First-principles data

At the PBE level, rhombohedral NaAgClBr in R3m shows a θ_D^el of 117.3 K.

According to PBEsol, tetragonal ReMn5Pt2 in P4/mmm has a total magnetic moment per atom of 0.42 μB per atom.

At the HSE06+D3(BJ) level, Ga3Al2N5 in I-4m2 shows a computed minimum direct band gap of 3.583 eV. As measured, Al0.4Ga0.6N (alloy, wurtzite, P63mc) has a band gap of 4.22 eV (film, 295 K, optical transmission).

According to PET-OMat-S (machine-learned potential), rhombohedral ZnFe2HfO6 in R3 has a C44 of 58.91 GPa, a Poisson's ratio (Voigt–Reuss–Hill average) of 0.326, a speed of sound (longitudinal, polycrystalline) of 6.213 km/s, a speed of sound (shear waves, polycrystal) of 3.160 km/s and a θ_D^el of 471.5 K.

According to LDA, monoclinic Pt2NiIn in C2/m has a mean atomic volume of 14.7 Å^3/atom.

According to TPSS, monoclinic InGaAl4N6 in Cm has an electron effective mass m* of 0.23 m_e.

At the GLLB-SC level, monoclinic HfSn3O8 in P2/m (+2.4% biaxial strain in the (001) plane, other dimensions held) shows a computed energy band gap of 3.22 eV.

At the GFN1-xTB (tight binding) level, orthorhombic TaW3S8 in Pmm2 (-3% biaxial strain in the (010) plane, other dimensions held) shows a DOS near E_F (about ±0.4 eV) of 0.367 states/eV per atom, a strain energy of 23.62 meV atom⁻¹ and an average of the two in-plane principal stresses (tension taken as positive) of -8.024 GPa.

According to rev-vdW-DF2, trigonal LiBS2 in P3m1 has a harmonic average of the effective mass of holes over crystal directions of 0.867 m_e.

At the PBEsol level, tetragonal In2PAs in P-4m2 shows a mean atomic volume of 26.7 Å^3/atom.

At the r2SCAN level, orthorhombic LuYZrTa in Pmm2 (-2.25% biaxial strain in the (001) plane) shows a distance from Y to its farthest first-shell neighbor of 3.518 Å and an ε_zz (z normal to the (001) plane) of 2.283 %.

According to PBE, orthorhombic MnCo2Ni in Pmma has a total magnetic moment per atom of 1.30 μB per atom.

According to CHGNet 0.3.0 (machine-learned potential), monoclinic Cs2Ag4Cl4IBr in Pm (-1.6% uniaxial strain along [001]) has a mean atomic volume of 33.5 Å^3/atom.

At the PBEsol level, monoclinic Pb6S5Se in C2/m (-3% biaxial strain in the (100) plane) shows a mean atomic volume of 25.2 Å^3/atom.

At the LDA level, tetragonal YInN2 in I4/mmm (remark: doubtful: it includes the strain energy of another functional's geometry) shows a heat of formation of -1.06 eV/atom.

According to PBEsol, tetragonal HfTiSe4 in P-4m2 (at 4 GPa) has a lattice parameter along the a axis of 4.427 Å, a c of 6.405 Å, a density ρ of 7.174 g/cc, an average nearest-neighbor distance of 2.579 Å, a shortest Se–X distance (X in the first shell) of 2.551 Å and a distance from Se to its farthest first-shell neighbor of 3.312 Å.

According to PBE, NaCrMn3O8 in P-1 (remark: doubtful: the gap is so narrow that the bands may be inverted) has a harmonic average of the effective mass of holes over crystal directions of 1.851 m_e.

According to PBE, tetragonal CsAgO in I4/mmm has an electron effective mass m* of 0.48 m_e.

According to PBE, cubic KBiHf2O6 in Fm-3m has an energy relative to the Amm2 phase of 157.9 meV atom⁻¹.

At the HSE06@PBE level, InNbO4 in I-4m2 (at 15 GPa) shows a computed minimum direct band gap of 4.520 eV.

At the r2SCAN level, tetragonal Cd4S2TeSe in P-4m2 (remark: doubtful: it includes the strain energy of another functional's geometry) shows a heat of formation of -0.70 eV/atom.

According to LDA, delafossite PdCoO2 (+1% biaxial strain in the (0001) plane) has a lattice parameter along the a axis of 2.815 Å, a c of 17.39 Å, a density ρ of 8.238 g/cc, an average nearest-neighbor distance of 1.897 Å, a shortest Co–X distance (X in the first shell) of 1.875 Å and a distance from Co to its farthest first-shell neighbor of 1.875 Å. As measured, unstrained PdCoO2 (3R delafossite, R-3m) has a = 2.83, c = 17.73 Å (300 K).

According to LDA, rhombohedral VMn3O8 in R-3m (+2.25% uniaxial strain along [11-20]) has a total magnetic moment per atom of 0.80 μB per atom.

According to r2SCAN, TiZrTe4 in P2/m (+2.4% uniaxial strain along [010]) has a DOS near E_F (about ±0.2 eV) of 0.310 states/eV per atom.

At the LDA level, trigonal Si2GeSn in P3m1 (+1.5% uniaxial strain along [0001], other dimensions held) shows a DOS near E_F (about ±0.2 eV) of 0.109 states/eV per atom, a strain energy of 2.427 meV atom⁻¹ and an axial stress under uniaxial loading (tensile positive) of 2.259 GPa.

According to LDA, cubic Co in Fm-3m has a DOS near E_F (about ±0.2 eV) of 1.156 states/eV per atom, an average Fermi velocity of 3.692 10⁵ m/s, a spin polarisation near the Fermi level of -67.28 %, a modulus of rigidity (Hill average) of 129.4 GPa, a Hill Young's modulus E_H of 334.9 GPa and a C11 of 375.1 GPa. In experiments on it, the Young's modulus is 199.7 GPa (β (fcc), 298 K) and the C11 is 225 GPa (298 K). In experiments on Co (hcp, P63/mmc), the shear modulus is 75.8 GPa.

At the PET-MAD-S 1.6 (machine-learned potential) level, monoclinic Pb2SSe in P2/m shows a heat of formation of -0.69 eV/atom.

According to PBE, tetragonal NbCo2Al in P4/mmm has a heat of formation of -0.35 eV/atom.

According to PBEsol, NaBH4 in P42/nmc (remark: doubtful) has a mean atomic volume of 8.6 Å^3/atom.

At the PBEsol level, cubic TaW3 in Pm-3n shows a lowest zone-center optical phonon frequency (negative if imaginary) of 94.75 cm-1.

At the MACE-MPA-0 (machine-learned potential) level, trigonal MgSiN2 in P3m1 shows a heat of formation of -0.88 eV/atom.

According to LDA (VWN), orthorhombic TaNbN2 in Pmm2 has a DOS near E_F (about ±0.2 eV) of 0.089 states/eV per atom.